Within r²SCAN+U, Na5Mn2AlF12 [#14] is found to have a formation energy from the elements of -3.2 eV atom⁻¹.

Within r²SCAN+U, VB2O4 [#15] is found to have an average volume per atom of 8 Å³ per atom.

the (10-11) NF3 surface [#186] was studied in r²SCAN+rVV10, where its surface energy per unit area equals 0.1 J/m^2.

CaMg2P2 [#164] (temperature: 300) was studied in Boltzmann equation in the hybrid HSE06, where its average κ_L at 300 K (HSE06, BTE) equals 8.04 W m⁻¹ K⁻¹, its lattice thermal conductivity along the least conductive direction at 300 K (BTE, HSE06) equals 7.32 W m⁻¹ K⁻¹, its ratio of maximum to minimum directional lattice thermal conductivity at 300 K from the Boltzmann transport equation with HSE06 equals 1.15, its average fractional linewidth Γ/ω at T = 300 K from the HSE06 phonon BTE equals 1.15 % and its wave-like tunneling fraction of κ_L at 300 K from the Boltzmann transport equation with HSE06 equals 1.41 %.

Ga2SnTe [I-42d] was studied in G0W0 with spin-orbit coupling, where its calculated bandgap equals 0.5 eV.

MgZn2P2 [#164] (temperature: 300) was studied in derived from AMSET without the carriers' screening of phonons (r²SCAN's bands fitted to HSE06's, with spin-orbit coupling), and from the phonons' Boltzmann equation (r²SCAN), where its peak n-type ZT at 600 K with the lattice thermal conductivity scaled from 300 K equals 0.62.

Within Boltzmann equation in r²SCAN+U, CaCr2O4 [Fd-3m] (temperature: 600) (remark: without scattering by spins) is found to have a mean phonon thermal conductivity κ_ph at 600 K calculated using r2SCAN with a Hubbard U correction of 8.50 W m⁻¹ K⁻¹, a smallest principal value of the lattice thermal conductivity tensor at 600 K from the Boltzmann transport equation with r²SCAN+U of 8.52 W m⁻¹ K⁻¹ and a lattice thermal conductivity anisotropy κ_max/κ_min at 600 K (r2SCAN+U, BTE) of 1.00.

Within G0W0 with spin-orbit coupling, sillenite-type Bi12TiO20 is found to have a calculated bandgap of 3.5 eV. Experiment gives it a band gap of 3.1 eV (optical absorption edge).